Crystal, Space group, Case, Method, Remark, Result, measured
WHfNbO6, P312, on the lattice of WHfTiO6, PBEsol+SOC, -, average DOS within approximately ±0.2 eV of the Fermi level 0.738 states/eV per atom, -
Ge3Se, Cmcm, -, HSE06, -, calculated bandgap 0.00 eV, -
rhombohedral KNbO3, -, +0.5% biaxial strain in the (10-10) plane, vdW-DF, -, strain energy Es 0.212 meV atom⁻¹; half-trace of the in-plane stress tensor (compression negative) 0.607 GPa, -
MgBi2Te4, R-3m, -, HSE06+D3(BJ), -, ΔHf -0.47 eV atom⁻¹, -
GaBiS4, Cmmm, -, r²SCAN, -, ΔHf -0.08 eV atom⁻¹, -
ordered AlP0.25As0.5Sb0.25, P-42m, +1.2% uniaxial strain along [110], GAM, -, strain energy Es 1.071 meV atom⁻¹; applied uniaxial stress (σ > 0 for tension) 1.204 GPa, -
Zr4TiAg, P4/mmm, -, WC, doubtful: it includes the strain energy of another functional's geometry, ΔHf -0.02 eV atom⁻¹, -
ZrGaAl2, I4/mmm, at 10 GPa, r²SCAN, without LO-TO splitting, highest-frequency Γ mode without LO–TO splitting 346 cm^-1, -
WCuAl2, I4/mmm, -, r2SCAN+SOC, -, calculated bandgap 0.00 eV, -
Zr2Cu3Si, R-3m, -, LDA, doubtful: it includes the strain energy of another functional's geometry, ΔHf -0.35 eV atom⁻¹, -
CsSnGaF6, P1, -3.6% uniaxial strain along [001], PBEsol, without LO-TO splitting, highest-frequency Γ mode without LO–TO splitting 528 cm^-1, -
InAl4N2P3, R3m, "+3% biaxial strain in the (10-10) plane, other dimensions held", PBEsol, -, lowest optical phonon frequency at Γ (imaginary shown as negative) 59.88 cm^-1, -
LiLaS2, R3m, -, r²SCAN, -, V/N 24.9 Å³ per atom, -
BN, F-43m, -, RPA@r2SCAN, -, ΔHf -1.31 eV atom⁻¹, "formation enthalpy -266.9 kJ/mol, or -1.383 eV/atom (powder, 298.15 K, fluorine bomb calorimetry)"
SrCuSeF, P4/nmm, -, HLE17, -, calculated bandgap 2.24 eV, "SrCuSeF (P4/nmm): band gap 2.8 eV (film, UV-vis-NIR optical transmission)"
B2 MnPd, Pm-3m, "+2% biaxial strain in the (110) plane, other dimensions held", LDA, not the ground state; doubtful, avg. Fermi velocity vF 4.423 10⁵ m/s, -